Simulation summary

- CuAsSeTe [R-3m]: PET-OMat-S+D3(BJ) (machine-learned potential) (remark: without LO-TO splitting) highest zone-center phonon 204 cm⁻¹
- Zr4CN [I-4m2]: MACE-MPA-0 (machine-learned potential) bulk modulus 143 GPa
- zinc blende HgSe [F-43m]: Stillinger-Weber (force field) volume 28 Å³ per atom; vs measured: volume = 28.15 Å³/atom (diffraction)
- RuPt6Ni [P4/mmm]: LDA (VWN) magnetic moment 0.0 μB per atom
- Cu2HfSSe2 [C2/m]: WC volume 20 Å³ per atom
- Rb2PdPtO4 [Amm2], +2.4% biaxial strain in the (100) plane, other dimensions held: LDA density of states within about 0.2 eV of the Fermi level 0.735 states/eV per atom, energy relative to the unstrained cell 5.517 meV/atom, mean in-plane stress, positive in tension 1.774 GPa
- Ti3S5 [C2/c]: WC (remark: doubtful: the average over energy may be far from the value at the Fermi level itself, and can even change the other way) density of states within about 0.4 eV of the Fermi level 0.612 states/eV per atom
- Li2CuAsS4 [I-42m]: PBEsol calculated smallest direct gap 1.023 eV